Simulation summary

NbS8VW in Cm was studied in GGA-PBEsol, where its volume equals 26.7 Å^3/atom. O5SnW in Cc (P = 2 GPa) was studied in SevenNet-l3i5 (machine-learned potential), where its volume equals 12.3 Å^3/atom. Ba3O9Ti2Zr in Amm2 (-3% [100] uniaxial strain) was studied in rigid-ion Morse (force field) (remark: doubtful), where its volume equals 13.3 Å^3/atom. NaLiSO in P3m1 (at 10 GPa) was studied in PBEsol+D3, where its volume equals 13.0 Å^3/atom. Within rVV10, SnMoSSe3 in P3m1 is found to have a volume of 23.2 Å^3/atom. α-trimagnesium diantimonide was studied in AM05, where its volume equals 25.9 Å^3/atom. When Mg3Sb2 (P-3m1) is measured, the volume is 26.18 Å³/atom (diffraction). Re2FeCu in Pmm2 was studied in MACE-MPA-0 (machine-learned potential), where its volume equals 13.4 Å^3/atom. magnesium metasilicate ilmenite was studied in GGA-PBE, where its volume equals 9.0 Å^3/atom. Experimentally, it has a volume of 8.75 Å³/atom (diffraction). Within DFT-LDA, CuBiSe2 in R-3m is found to have a volume of 21.2 Å^3/atom. AgTeTl in Pnma was studied in GGA-PBE, where its volume equals 29.0 Å^3/atom. In experiments on it, the volume is 27.63 Å³/atom (diffraction). B4 magnesium selenide was studied in PET-OMAD-S (machine-learned potential), where its volume equals 26.1 Å^3/atom. Within GGA-PBEsol, Ge9Si2Sn in Cm is found to have a volume of 23.2 Å^3/atom.